Simulation summary

SrPtIrO₆ in P312, trigonal by DFT-r2SCAN -> magnetic moment 0.00 μB per atom
LaTeCl in P4/nmm, tetragonal by r2SCAN+rVV10 -> DOS-weighted average of E − E_VBM over occupied Te 5p states -1.64 eV, 3p orbital population per Cl atom (occupied states) 5.3, DOS-weighted average of E − E_VBM over occupied Cl 3p states -4.41 eV
NaTlTcBr₆ in P3̄1c, trigonal by r2SCAN+rVV10 -> electron band mass 5.80 m_0
Ni₃Pt₂ in Pm, monoclinic by DFT-r2SCAN -> average QTAIM atomic volume of Ni 10.5 Å³, average QTAIM atomic volume of Pt 16.2 Å³
CaO₂ in Cmcm, orthorhombic by DFT-HSE06 -> computed E_gap 4.43 eV
Ca₂MgRhO₆ in P2₁/c, monoclinic by DFT-r2SCAN -> formation energy from the elements -2.20 eV per atom
Ti₂Ni₂Sn in P4/mbm, tetragonal by DFT-r2SCAN -> atomic volume 14.7 Å^3/atom
U3Np2P2 in C2/m by DFT-r2SCAN -> resistivity–mean free path product along the worst axis 86.3 ×10⁻¹⁶ Ω m²
Sr₂FeTaO₆ in P2₁/c, monoclinic by GW (G0W0@r2SCAN) -> computed E_gap 3.24 eV; vs measured: Sr2FeTaO6 (alloy, Pnma): band gap 2.08 eV (nanostructure, diffuse reflectance)
LiSr₂PuSe₄ in P2/m, monoclinic by r2SCAN+rVV10 -> closest Li–Se contact distance 2.90 angstrom, closest Pu–Se contact distance 2.90 angstrom, closest Sr–Se contact distance 3.07 angstrom
InAl₇N₈ in Cm, monoclinic by DFT-r2SCAN -> dE_g/dP 34.5 meV/GPa, computed derivative of the band gap with respect to ln V -6.87 eV, bulk modulus −V(∂P/∂V) 199 GPa
PbYAgS₃ in C2/m, monoclinic by DFT-r2SCAN -> effective mass of holes in the b direction 0.39 m_0, hole eff. mass (c direction) 0.81 m_0, mh* normal to the bc plane 42 m_0
Sr₄RuO₆ in R3̄c, rhombohedral by DFT-r2SCAN -> average QTAIM atomic volume of Sr 16.6 Å³, average QTAIM atomic volume of Ru 10.6 Å³, average QTAIM atomic volume of O 14.3 Å³
CaPb₂Cl₆ in P4₂/mnm, tetragonal by r2SCAN+rVV10 shifted to the HSE06 gap -> real part of the refractive index at 589 nm with the electric field perpendicular to c 1.92, index of refraction for c-polarized light (589 nm) 1.97
Y2Pt3AlSi4 in P-4m2 by DFT-r2SCAN -> real part of the dielectric function at 633 nm 4.1, absorptive part ε2 of the complex permittivity for 633 nm light 15
K₂CoSe₂ in Ibam, orthorhombic by r2SCAN+rVV10 shifted to the HSE06 gap -> threshold energy for direct absorption of 1 per micrometer 3.47 eV, computed absorption edge offset above Eg 0.02 eV, threshold energy for direct absorption of 10 per micrometer 3.48 eV, α_dir(589 nm) 0.00 per μm, ideal solar cell efficiency for a 0.5 μm thick absorber with direct absorption only 1.4 %
MgInAlS₄ in Imma, orthorhombic by DFT-HSE06 -> computed E_gap 2.07 eV
NbNi15Sb4 in P4/mmm by DFT-r2SCAN -> 5p orbital population per Sb atom (occupied states) 3.6, occupied Sb 5p band center relative to the Fermi level -5.43 eV
GaBrF in P1̄, triclinic by r2SCAN+rVV10 -> formation energy from the elements -1.67 eV per atom
Sc₄Ni₂PtAu in R3̄m, rhombohedral by DFT-r2SCAN -> C_abs/V of a small sphere in water (400–700 nm) 25 μm²/μm³, C_abs/V of a small sphere in water (700–1350 nm) 8.4 μm²/μm³
CaTi2Pt2 in I4/mmm by DFT-r2SCAN (remark: metallic, and in good metals electrons carry most of the heat) -> B/G ratio 2.84, compressional wave velocity 4.55 km/s, transverse sound velocity 2.23 km/s, Debye velocity 2.50 km/s, Debye temperature θD 274 K, minimum lattice thermal conductivity 0.68 W m-1 K-1
Tl₂Ba₂AgO₆ in C2/m, monoclinic by DFT-r2SCAN -> intensity reflection coefficient at 450 nm 18 %, intensity reflection coefficient at 550 nm 15 %, intensity reflection coefficient at 633 nm 12 %, intensity reflection coefficient at 650 nm 11 %
Y₄IrCu₃ in Pmm2, orthorhombic by DFT-r2SCAN -> 11 component of the elastic stiffness tensor in Voigt notation 100 GPa, 12 component of the elastic stiffness tensor in Voigt notation 66.7 GPa, 13 component of the elastic stiffness tensor in Voigt notation 62.2 GPa, 22 component of the elastic stiffness tensor in Voigt notation 114 GPa, 23 component of the elastic stiffness tensor in Voigt notation 71.8 GPa, 33 component of the elastic stiffness tensor in Voigt notation 108 GPa
BaCu₂BS₄ in I4̄2m, tetragonal by DFT-HSE06 -> computed energy gap for one spin direction 2.90 eV